{"formula": "BeCd3SeTe3", "sg": "No. 8", "case": "constrained to the BeZn3SeTe3 lattice", "xc": "PBEsol", "remark": "without LO-TO splitting", "highest Γ-point phonon frequency [cm-1]": 555}
{"formula": "Rb2TlI3 (rubidium thallium iodide)", "sg": "No. 71", "case": "biaxially strained by -0.75% in the (001) plane", "xc": "HISS+SOC", "remark": "without LO-TO splitting", "highest Γ-point phonon frequency [cm-1]": 90}
{"formula": "rocksalt SnTe", "case": "uniaxial [001] strain of -2.25%, laterally clamped", "xc": "PET-MAD-S 1.6 (machine-learned potential)", "remark": "without LO-TO splitting", "highest Γ-point phonon frequency [cm-1]": 46, "observed": "unstrained SnTe (rock salt, Fm-3m): zone-centre TO phonon = 25.8 cm⁻¹ (4 K)"}
{"formula": "Al7P5As2", "sg": "No. 160", "xc": "r2SCAN", "remark": "without LO-TO splitting", "highest Γ-point phonon frequency [cm-1]": 481}
{"formula": "PtTe", "sg": "R-3m", "case": "+1.6% biaxial strain in the (0001) plane, other dimensions held", "xc": "r2SCAN+D3(BJ)", "remark": "without LO-TO splitting", "highest Γ-point phonon frequency [cm-1]": 172, "observed": "PtTe (R-3m): highest zone-centre phonon = 185.1 cm⁻¹ (film, Raman)"}
{"formula": "LaCuTe (lanthanum copper telluride)", "sg": "No. 129", "xc": "PBEsol", "remark": "without LO-TO splitting", "highest Γ-point phonon frequency [cm-1]": 149}
{"formula": "TaFeRh2 intermetallic", "sg": "No. 123", "xc": "HSE06", "remark": "doubtful; without LO-TO splitting", "highest Γ-point phonon frequency [cm-1]": 249}
{"formula": "BaSrNi2Ru2Ge4", "sg": "C222", "case": "on the lattice of BaCaNi2Ru2Ge4", "xc": "PBEsol", "remark": "without LO-TO splitting", "highest Γ-point phonon frequency [cm-1]": 292}
{"formula": "B4P3Sb", "sg": "No. 156", "case": "+1% uniaxial deformation along [1-100]", "xc": "LDA", "remark": "without LO-TO splitting", "highest Γ-point phonon frequency [cm-1]": 795}
{"formula": "SrPbCdO2Br2", "sg": "No. 8", "case": "constrained to the BaPbCdO2Br2 lattice", "xc": "HSE06", "remark": "without LO-TO splitting", "highest Γ-point phonon frequency [cm-1]": 495}
{"formula": "ZrTiPd intermetallic", "sg": "No. 129", "xc": "PBEsol", "remark": "without LO-TO splitting", "highest Γ-point phonon frequency [cm-1]": 294}
{"formula": "Al4Se3S2", "sg": "No. 12", "xc": "PBEsol", "remark": "without LO-TO splitting", "highest Γ-point phonon frequency [cm-1]": 361}
{"formula": "InGa4P2As3", "sg": "No. 160", "case": "biaxially strained by +1.2% in the (0001) plane", "xc": "MACE-MPA-0 (machine-learned potential)", "remark": "without LO-TO splitting", "highest Γ-point phonon frequency [cm-1]": 346}
{"formula": "TeAsF", "sg": "No. 156", "xc": "BEEF-vdW", "remark": "without LO-TO splitting", "highest Γ-point phonon frequency [cm-1]": 252}
{"formula": "In3AlO6", "sg": "P-6m2", "xc": "MACE-MPA-0 (machine-learned potential)", "remark": "without LO-TO splitting", "highest Γ-point phonon frequency [cm-1]": 702}
{"formula": "antiperovskite Mn3HgN", "sg": "Pm-3m", "xc": "PBEsol", "remark": "not the ground state; without LO-TO splitting", "highest Γ-point phonon frequency [cm-1]": 544}
{"formula": "LiMgLaPd2", "sg": "I-4m2", "xc": "vdW-DF-cx", "remark": "without LO-TO splitting", "highest Γ-point phonon frequency [cm-1]": 405}
{"formula": "1T-PdS2", "case": "constrained to the PdSe2 lattice", "xc": "LDA", "remark": "without LO-TO splitting", "highest Γ-point phonon frequency [cm-1]": 292, "observed": "PdS2 (Pbca): highest zone-centre phonon = 482 cm⁻¹ (film, 10 nm, polarized Raman)"}
{"formula": "Pb5SSe3Te", "sg": "No. 107", "case": "-2.25% uniaxial deformation along [001]", "xc": "PBEsol", "remark": "without LO-TO splitting", "highest Γ-point phonon frequency [cm-1]": 198}
{"formula": "Na2ScInBr6 (sodium scandium indium bromide)", "sg": "No. 146", "xc": "optPBE-vdW", "remark": "without LO-TO splitting", "highest Γ-point phonon frequency [cm-1]": 224}
{"formula": "Au2In2PdSb (gold indium palladium antimonide)", "sg": "No. 160", "xc": "PET-OMat-S (machine-learned potential)", "remark": "without LO-TO splitting", "highest Γ-point phonon frequency [cm-1]": 152}
{"formula": "MnZn2CoSe4 (manganese zinc cobalt selenide)", "sg": "No. 111", "case": "+1.5% uniaxial deformation along [001]", "xc": "MACE-MPA-0 (machine-learned potential)", "remark": "doubtful: it relaxed to a cell whose proportions differ from the given one's by over 8%; without LO-TO splitting", "highest Γ-point phonon frequency [cm-1]": 199}
{"formula": "CaSF", "sg": "C2/m", "xc": "SOGGA", "remark": "without LO-TO splitting", "highest Γ-point phonon frequency [cm-1]": 523}
{"formula": "LiNO3", "sg": "No. 155", "xc": "PBEsol", "remark": "without LO-TO splitting", "highest Γ-point phonon frequency [cm-1]": 1349, "observed": "LiNO3 (R-3c): highest zone-centre phonon = 1385 cm⁻¹ (single crystal, polarized Raman spectroscopy)"}
{"formula": "SrCaSc4O8 (strontium calcium scandium oxide)", "sg": "No. 216", "case": "under biaxial strain of +2.25% in the (110) plane, other dimensions fixed", "xc": "PET-OMat-S (machine-learned potential)", "remark": "without LO-TO splitting", "highest Γ-point phonon frequency [cm-1]": 587}
{"formula": "Ca2ZnO3 (calcium zinc oxide)", "sg": "No. 71", "xc": "r2SCAN", "remark": "without LO-TO splitting", "highest Γ-point phonon frequency [cm-1]": 698}
{"formula": "MgCdInBi", "sg": "Pmmm", "case": "-0.8% uniaxial strain along [001]", "xc": "HSE06", "remark": "without LO-TO splitting", "highest Γ-point phonon frequency [cm-1]": 169}
{"formula": "TaNiAl intermetallic", "sg": "No. 74", "case": "constrained to the TaAgAl lattice", "xc": "HSE06", "remark": "without LO-TO splitting", "highest Γ-point phonon frequency [cm-1]": 427}
{"formula": "Gd2AsN", "sg": "No. 123", "xc": "HSE06", "remark": "without LO-TO splitting", "highest Γ-point phonon frequency [cm-1]": 240}
{"formula": "NiAu intermetallic", "sg": "No. 129", "case": "pressure: 8 GPa", "xc": "EAM (force field)", "remark": "without LO-TO splitting", "highest Γ-point phonon frequency [cm-1]": 242}
{"formula": "TiPt2S2Se4", "sg": "P3m1", "xc": "GFN1-xTB (tight binding)", "remark": "doubtful: it relaxed to a cell whose proportions differ from the given one's by over 8%; without LO-TO splitting", "highest Γ-point phonon frequency [cm-1]": 272}
{"formula": "MoZn5", "sg": "Cmmm", "xc": "MACE-MPA-0 (machine-learned potential)", "remark": "without LO-TO splitting", "highest Γ-point phonon frequency [cm-1]": 205}